With RPBE+D3, we obtain for Ga4TeSe3 [P3m1] a calculated width of the largest electronic gap close to EF of 0.681 eV and a calculated energy separation between the highest filled and lowest empty states of 0.681 eV.
With r²SCAN, we obtain for a neutral In vacancy defect (site 1 of 3) in InAlSb2 [P3m1] (periodic cell with 36 atoms) (remark: doubtful: the moment doesn't fit the electron count, so bands are partly filled on this k-mesh) a calculated width of the largest electronic gap close to EF of 0.304 eV and a calculated energy separation between the highest filled and lowest empty states of 0.000 eV.
With HSE06@PBE, we obtain for ZnSnO3 [R32] a calculated width of the largest electronic gap close to EF of 3.053 eV and a calculated energy separation between the highest filled and lowest empty states of 3.053 eV. Experiment gives ZnSnO3 (R-3) a band gap of 3.7 eV (powder, optical absorption).
With PBE0@PBE, we obtain for an Au dopant on a Mg site (site 3 of 3) in Mg7ZnO8 [Cmmm] (7.14% Au-doped) (remark: doubtful) a calculated width of the largest electronic gap close to EF of 2.765 eV.